r2SCAN+rVV10 run on vacancy-ordered double perovskite Cs2TeCl6 (space group Fm-3m) finished: computed minimum direct band gap = 2.98 eV, computed fundamental gap including spin–orbit effects = 2.64 eV; vs measured: optical gap = 3.15 eV (powder, 300 K, UV-vis absorption)
r²SCAN run on CeNiPN (space group P4/nmm) finished: ΔHf = -1.30 eV atom⁻¹
r²SCAN run on P1 Pt3 Y1 (space group P4mm, #99) finished: bulk elastic modulus = 184 GPa
r²SCAN run on Li2 Np1 O6 Pb1 (space group R3, #146) finished: size of the spin moment per neptunium atom with spin-orbit interaction included = 0.95 Bohr magnetons
r²SCAN run on Sc1 Y2 Zn2 (space group P4/mbm, #127) finished: d ln μ/d ln V of the magnetic moment μ = 1.05, bulk modulus = 63.1 GPa
r²SCAN run on Sb1 Sc8 Te3 (space group Pm, #6) finished: magnetic moment = 0.08 Bohr magnetons per atom
r²SCAN run on FeNiRuAl (space group F-43m) finished: CIELAB lightness L* = 79, CIE a* = 0.00, CIELAB b* = -2, metric chroma C*ab = 2
r2SCAN+rVV10 run on AuPuBr4 (space group C2/c) finished: ΔHf = -1.22 eV atom⁻¹
r²SCAN run on O2 Ti5 (space group C2/c, #15) finished: single-crystal elastic constant C11 = 333 GPa, single-crystal elastic constant C12 = 108 GPa, single-crystal elastic constant C13 = 90.0 GPa, single-crystal elastic constant C22 = 293 GPa, single-crystal elastic constant C23 = 140 GPa, single-crystal elastic constant C33 = 289 GPa
HSE run on BaCeI4 (space group C2/c) finished: largest sphere-integrated Ce moment magnitude = 1.05 Bohr magnetons
r²SCAN run on Ag2 Cu1 Pd3 (space group P-3m1, #164) finished: interband contribution to ε2 at 0.5 eV = 29, interband contribution to ε2 at 0.75 eV = 28, interband contribution to ε2 at 1 eV = 26, interband contribution to ε2 at 1.25 eV = 22, interband contribution to ε2 at 1.5 eV = 19, interband contribution to ε2 at 2 eV = 16
r²SCAN run on Cu2 Ga1 Sr1 (space group R-3m, #166) finished: Drude plasma energy ħΩ_p = 5.78 eV, root mean square (RMS) electron velocity on the Fermi surface = 7.50 ×10⁵ m/s, ρλ = 12.6 ×10⁻¹⁶ Ω m², smallest principal plasma frequency = 2.39 eV, ωp,max = 6.87 eV, ρ × λ (best axis) = 9.21 ×10⁻¹⁶ Ω m²
r²SCAN run on Ag2 Ba3 Ca2 (space group C2/m, #12) finished: ΔHf = -0.14 eV atom⁻¹
r2SCAN+rVV10 run on Ba2CaIr (space group Immm) finished: density of states at the Fermi level with spin-orbit coupling = 0.53 per eV per atom
r²SCAN run on B4 Ca1 Se7 (space group Pmn21, #31) finished: average volume per atom = 19.2 Å³/atom
r²SCAN run on CaCuPtO4 (space group C2/c) finished: average volume per atom = 11.8 Å³/atom